Simulation summary

We ran PBE+U on Na₂Fe₂F₇ (Imm2) and found that its net magnetic moment μ is 0.09 μ_B/atom. Measurements on Na2Fe2F7 (weberite) find a saturation moment per atom of 0.0682 μB (4.2 K).
We ran LDA on hP12-tungsten diboride (biaxially strained by -1.6% in the (101̄0) plane) and found that its atomic volume is 8.7 A^3/atom. In the lab, unstrained WB2 (P63/mmc) shows a volume of 8.91 Å³/atom (diffraction).
We ran vdW-DF2 on TiTa4Ru5 (P4/mmm) and found that its electronic density of states near the Fermi level (within about 0.2 eV) is 1.009 states/eV per atom.
When RuMn₃Se₈ (R3̄) is calculated with PBEsol (remark: doubtful), the formation energy is -0.39 eV per atom.
We ran PBEsol on InGa₆AlN₈ (Pm) (biaxially strained by -1% in the (010) plane) and found that its maximum distance from In to its first-shell neighbors is 2.127 Å and its lattice strain Δd/d0 of the (010) planes is 0.710 %.
When LaNi₂Si₂ (I4/mmm) is calculated with r2SCAN, the formation energy is -0.79 eV per atom.
When Nd₂MnO₄ (I4/mmm) is calculated with PBE (remark: doubtful: differences from other cells or methods may come from unequal k-meshes, smearings or other settings), the max. atomic spin moment ms is 2.849 Bohr magnetons.
We ran PBE on HfSnO4 (Cmmm) (+3% biaxial strain in the (001) plane) and found that its energy relative to the unstrained structure is 20.93 meV/atom and its average in-plane stress (tensile positive) is 8.302 GPa.
We ran PBEsol on InAl3O6 (Cm) and found that its CBM effective mass is 0.33 m_e.
When MgAg₂Al (Fm3̄m) is calculated with PBEsol+D3(BJ), the electronic density of states near the Fermi level (within about 0.2 eV) is 0.199 states/eV per atom and the average Fermi velocity is 13.26 10⁵ m/s.
We ran LDA on Sc₃Hf₂N₃O₄ (Immm) (remark: doubtful: it includes the strain energy of another functional's geometry) and found that its formation energy is -2.74 eV per atom.
When YScN₂ (P4/mmm) is calculated with PBE, the elastic constant C44 is 138.4 GPa.
We ran MACE-MPA-0 (machine-learned potential) on cubic strontium titanate (pressure: 4.5 GPa) and found that its atomic volume is 12.0 A^3/atom. When SrTiO3 (Pm-3m) at ambient pressure is measured, the volume is 11.91 Å³/atom (diffraction).
We ran LAK on Mg₂Ni (Fm3̄m) (remark: doubtful: it includes the strain energy of another functional's geometry) and found that its relative total energy (P6222 phase taken as zero) is 277.3 meV/atom.
We ran PBE on AgCrTe2 (R3m) (+1% biaxial strain in the (0001) plane) and found that its softest optical mode frequency at q = 0 (negative if unstable) is 52.19 1/cm.
When a sheet of SnSTe is calculated with r2SCAN (remark: doubtful), the vacuum work function is 5.12 eV.
We ran LDA on IrCo₃ (P6̄m2) (biaxially strained by -2% in the (0001) plane) and found that its electronic density of states near the Fermi level (within about 0.2 eV) is 1.282 states/eV per atom, its average Fermi velocity is 2.672 10⁵ m/s, its electron spin polarization in an energy window around EF is 5.06 % and its max. atomic spin moment ms is 1.581 Bohr magnetons.
We ran PBEsol on Cd4CoSe5 (R3m) (at 2 GPa) and found that its atomic volume is 25.4 A^3/atom.
When ZnAl (Fd3̄m) (cell parameters taken from LiAl) is calculated with PBEsol (remark: doubtful), the electronic density of states near the Fermi level (within about 0.2 eV) is 0.350 states/eV per atom.
We ran PBE on wurtzite AlN (P63mc) (-0.5% biaxial strain in the (0001) plane) and found that its atomic volume is 10.6 A^3/atom. When unstrained AlN (P63mc) is measured, the volume is 10.43 Å³/atom (diffraction).
We ran PET-OMat-S (machine-learned potential) on GeWO₅ (Amm2) and found that its softest optical mode frequency at q = 0 (negative if unstable) is 83.19 1/cm.
We ran LDA on molybdenum mononitride (P6₃/mmc) (biaxially strained by +1.6% in the (0001) plane) and found that its calculated band-gap energy is 0.00 eV. Measurements on unstrained MoN (hexagonal, ordered, P63mc) find a band gap of 0 eV (a metal, no gap).
We ran PBEsol on In₂Ga₃Al₃N₈ (Pm) ((001) plane strained biaxially by -3%, remaining dimensions unchanged) and found that its CBM effective mass is 0.21 m_e.
We ran r2SCAN on Ag₃Zn (Pm3̄m) (cell parameters taken from Pt₃Zn) and found that its electronic density of states near the Fermi level (within about 0.2 eV) is 0.242 states/eV per atom and its average Fermi velocity is 13.13 10⁵ m/s.
We ran r2SCAN on ErScAuGa (F4̄3m) and found that its electronic density of states near the Fermi level (within about 0.2 eV) is 1.127 states/eV per atom, its average Fermi velocity is 2.232 10⁵ m/s, its electron spin polarization in an energy window around EF is -59.51 % and its max. atomic spin moment ms is 2.807 Bohr magnetons.
When tetrataenite (NiFe) ([001] axis strained uniaxially by +0.75%) is calculated with PBE, the electronic density of states near the Fermi level (within about 0.2 eV) is 0.629 states/eV per atom, the average Fermi velocity is 4.624 10⁵ m/s, the electron spin polarization in an energy window around EF is -47.85 %, the max. atomic spin moment ms is 2.697 Bohr magnetons, the energy relative to the unstrained structure is 0.347 meV/atom and the uniaxial stress (tension positive) is 1.585 GPa. As measured, unstrained NiFe (alloy, Fm-3m) has an ordered moment of 2.6 μB (for Fe, neutron diffuse scattering).
When PtPdNi₂Ge₄ (Pm) (biaxially strained by -2.4% in the (001) plane) is calculated with PBE, the electronic density of states near the Fermi level (within about 0.2 eV) is 0.298 states/eV per atom.
When In2TeS (Fmmm) (-0.8% biaxial strain in the (001) plane) is calculated with r2SCAN, the energy relative to the unstrained structure is 0.742 meV/atom and the average in-plane stress (tensile positive) is -0.470 GPa.
We ran LDA on 1T-tin diselenide (P3̄m1) and found that its calculated band-gap energy is 0.15 eV. Experiment gives SnSe2 (P-3m1) a band gap of 1.0 eV.
When ScGa₃B₄O₁₂ (R32) is calculated with PBE, the atomic volume is 9.7 A^3/atom.
When AlBN₂ (Cm) is calculated with HSE06@PBE, the calculated band-gap energy is 3.26 eV.
We ran PBEsol on an ultrathin sheet of In₂TeSe (uniaxially strained in-plane by -1%, normal to a shortest lattice vector) and found that its energy relative to the unstrained structure is 0.530 meV/atom and its uniaxial stress (tension positive) is -0.460 N/m.